{"compound": "AuNi2Si", "space_group": "I4/mcm, tetragonal", "method": "HSE", "density of states N(E) averaged over approximately EF ± 0.4 eV [states/eV per atom]": 0.333}
{"compound": "In6N2P2SbAs", "space_group": "P1, triclinic", "method": "GGA-PBEsol", "density of states N(E) averaged over approximately EF ± 0.4 eV [states/eV per atom]": 0.090}
{"compound": "Fe3GaSi2", "space_group": "P6/mmm", "system": "+1.6% biaxial strain in the (0001) plane, other dimensions held", "method": "AM05", "density of states N(E) averaged over approximately EF ± 0.4 eV [states/eV per atom]": 0.575, "largest local spin magnetic moment μ_spin [μB]": 1.568}
{"compound": "CuIr3", "space_group": "Cmmm, orthorhombic", "method": "HSE", "density of states N(E) averaged over approximately EF ± 0.4 eV [states/eV per atom]": 0.951, "highest zone-center phonon frequency of the computed cell [cm^-1]": 223.3}
{"compound": "Nb4Rh4SbP3", "space_group": "P-43m", "method": "r²SCAN", "remark": "doubtful: two programs disagree under PBEsol", "density of states N(E) averaged over approximately EF ± 0.4 eV [states/eV per atom]": 0.824}
{"compound": "ScZrTi2Sb2", "space_group": "I4mm, tetragonal", "method": "r²SCAN+SOC", "density of states N(E) averaged over approximately EF ± 0.4 eV [states/eV per atom]": 0.810}
{"compound": "BaSrLaCa3", "space_group": "I4/mmm, tetragonal", "method": "optB88-vdW", "density of states N(E) averaged over approximately EF ± 0.4 eV [states/eV per atom]": 1.425, "E_mix (ref. BaSr2Ca3 and BaLa2Ca3, both P4/mmm) [meV atom⁻¹]": 16.99}
{"compound": "Pd3Cu", "space_group": "P4/mmm, tetragonal", "method": "AM05", "density of states N(E) averaged over approximately EF ± 0.4 eV [states/eV per atom]": 1.416}
{"compound": "PbSe2", "space_group": "Pa-3, cubic", "system": "on the lattice of PbS2", "method": "rev-vdW-DF2", "remark": "doubtful", "density of states N(E) averaged over approximately EF ± 0.4 eV [states/eV per atom]": 0.453}
{"compound": "Ba3SrIn4N4", "space_group": "I4mm, tetragonal", "method": "AM05", "density of states N(E) averaged over approximately EF ± 0.4 eV [states/eV per atom]": 0.223}
{"compound": "YSc5N6", "space_group": "P-3m1, trigonal", "method": "WC", "density of states N(E) averaged over approximately EF ± 0.4 eV [states/eV per atom]": 0.041}
{"compound": "VTa4HfC6", "space_group": "P-3m1", "method": "r²SCAN", "density of states N(E) averaged over approximately EF ± 0.4 eV [states/eV per atom]": 0.340}
{"compound": "Zr2TiTe6", "space_group": "R-3, rhombohedral", "method": "HSE", "density of states N(E) averaged over approximately EF ± 0.4 eV [states/eV per atom]": 0.243}
{"compound": "BeCdSn2Sb2As2", "space_group": "Fmm2, orthorhombic", "method": "AM05", "density of states N(E) averaged over approximately EF ± 0.4 eV [states/eV per atom]": 0.131}
{"compound": "W4AlGa", "space_group": "Cmmm, orthorhombic", "method": "r²SCAN", "remark": "doubtful: the average over energy may be far from the value at the Fermi level itself, and can even change the other way", "density of states N(E) averaged over approximately EF ± 0.4 eV [states/eV per atom]": 0.611}
{"compound": "HfV2Al4", "space_group": "I4/mmm", "method": "HSE", "density of states N(E) averaged over approximately EF ± 0.4 eV [states/eV per atom]": 0.372, "highest zone-center phonon frequency of the computed cell [cm^-1]": 418.2}
{"compound": "Co2B", "space_group": "I4/mcm, tetragonal", "method": "HSE", "density of states N(E) averaged over approximately EF ± 0.4 eV [states/eV per atom]": 0.231, "near-EF spin polarization [%]": -27.10, "largest local spin magnetic moment μ_spin [μB]": 1.659, "experiment": "ordered moment 0.81 μB (single crystal, for Co, magnetometry)"}
{"compound": "Ti8PbGe3", "space_group": "Imm2, orthorhombic", "system": "at 2.5 GPa", "method": "GGA-PBEsol", "density of states N(E) averaged over approximately EF ± 0.4 eV [states/eV per atom]": 0.822}
{"compound": "B3AlN3As", "space_group": "Pm, monoclinic", "method": "GGA-PBEsol", "density of states N(E) averaged over approximately EF ± 0.4 eV [states/eV per atom]": 0.153, "highest zone-center phonon frequency of the computed cell [cm^-1]": 1119}
{"compound": "CoSn2", "space_group": "I4/mcm, tetragonal", "method": "GGA-PBEsol", "density of states N(E) averaged over approximately EF ± 0.4 eV [states/eV per atom]": 0.563, "Drude plasma energy ħω_p averaged over directions [eV]": 4.532, "intraband plasma frequency ωp (E ∥ ab) [eV]": 4.892, "Drude ħω_p (c-axis component) [eV]": 3.708, "orientationally averaged ρλ figure of merit [10⁻¹⁶ Ω m²]": 13.87, "ab-plane ρ × λ [10⁻¹⁶ Ω m²]": 12.08}
{"compound": "Ti2Co3NiAl6", "space_group": "I4mm, tetragonal", "method": "GGA-PBEsol", "density of states N(E) averaged over approximately EF ± 0.4 eV [states/eV per atom]": 0.638}
{"compound": "Hf2TaV3N6", "space_group": "R32, rhombohedral", "system": "on the lattice of Hf2TaNb3N6", "method": "HSE12+SOC", "density of states N(E) averaged over approximately EF ± 0.4 eV [states/eV per atom]": 0.321}
{"compound": "Sn3Si2C", "space_group": "Cm, monoclinic", "method": "HSE", "density of states N(E) averaged over approximately EF ± 0.4 eV [states/eV per atom]": 0.054}
{"compound": "Fe6Co4NiPt", "space_group": "C2/m, monoclinic", "method": "r²SCAN", "remark": "doubtful: it relaxed to a cell whose proportions differ from the given one's by over 8%", "density of states N(E) averaged over approximately EF ± 0.4 eV [states/eV per atom]": 0.743, "near-EF spin polarization [%]": -62.66, "largest local spin magnetic moment μ_spin [μB]": 3.136}